When TmNb3MoS8 (Cmcm) is calculated with r²SCAN (remark: 4f levels left out), the theoretical least direct gap is 1.03 eV. We ran r²SCAN+rVV10 on Y8C3N (R-3m) and found that its volume is 22.3 Å³ per atom. When a (01-12)-oriented surface of SmZr2N3 (P-3m1) (slab: large) is calculated with RPBE, the adsorption energy of H by RPBE is -0.26 eV. We ran r²SCAN on a (1 1 0)-oriented surface of LuFe4P2 (P42/mnm) and found that its surface energy is 1.78 J/m². We ran HSE06+D3 on HgCdZn(SH)S2Cl (P3m1) and found that its magnetic moment is 0.00 μB per atom. When Ni7Ti9O24 (R3) is calculated with r²SCAN, the formation energy is -2.54 eV per atom. We ran GGA-PBEsol on the (0001) surface of Zr19O4N17 (P3m1) and found that its surface energy is 0.05 J/m². We ran r²SCAN+rVV10 on a (2 1 1)-oriented surface of La3BiO (Pm-3m) and found that its surface energy is 1.01 J/m². When ZnIn11N12 (P31m) is calculated with r²SCAN, the magnetic moment is 0.00 μB per atom. When Rb3Ac2AuS4 (P2/m) is calculated with r²SCAN, the magnetic moment is 0.00 μB per atom. When Sr2Ca4OF10 (R-3m) is calculated with r²SCAN, the volume is 14.3 Å³ per atom. When Rb6In2NHS5 (P1) is calculated with r²SCAN+rVV10, the bulk modulus is 22 GPa. We ran r²SCAN on D024 ZrPd3 (P63/mmc) and found that its volume is 16.0 Å³ per atom. In the lab, it shows a volume of 15.74 Å³/atom (diffraction). When a (21-31)-oriented surface of Pd3Te2 (R32) is calculated with r²SCAN, the surface energy is 0.73 J/m². We ran r²SCAN+rVV10 on Hf2CuSi2PSe (P4/nmm) and found that its density is 8.59 g/cm³, its energy above competing phases is 14 meV/atom, its cohesive energy is 5.67 eV/atom and its states at Fermi level is 0.12 per eV per atom. We ran r²SCAN on La11LuZn11GeSi12 (P-6m2) and found that its bulk modulus is 83 GPa.